DFT results

We ran DFT-PBE on TaSbO₅ (I4mm) and found that its electron effective mass is 0.95 m₀.

We ran PBE+D3 on GaAl4BN6 (Cm) (at 3 GPa) and found that its electron effective mass is 0.36 m₀.

We ran DFT-r2SCAN on NaAuRe₂O₈ (I-4) and found that its electron effective mass is 0.83 m₀.

We ran DFT (LDA) on half-Heusler ScPdSb (F-43m) and found that its electron effective mass is 0.84 m₀.

When Al2PAs (R3m) is calculated with PBE+D4, the electron effective mass is 0.31 m₀.

When Ge₂SSe (P2₁/m) (-1.5% uniaxial strain along [010]) is calculated with DFT (LDA), the electron effective mass is 0.18 m₀.

When In₃AlN₄ (Pm) (+1.5% biaxial strain in the (100) plane, other dimensions held) is calculated with DFT-PBEsol, the electron effective mass is 0.06 m₀.

When NaLiNb₂O₆ (R3) (-0.8% biaxial strain in the (11-20) plane) is calculated with DFT-PBE, the electron effective mass is 1.30 m₀.

When zinc selenide (P6₄22) is calculated with DFT-PBEsol, the electron effective mass is 0.07 m₀. In the lab, ZnSe (F-43m) shows an electron mass of 0.13 m_e.

When chalcopyrite beryllium silicon nitride is calculated with mBJ (remark: doubtful), the electron effective mass is 0.39 m₀.

We ran GLLB-SC on PdPtBr4 (Pc) (remark: doubtful) and found that its electron effective mass is 0.87 m₀.

When ScAlO3 (C2/m) (+3% biaxial strain in the (001) plane) is calculated with DFT (LDA), the electron effective mass is 1.52 m₀.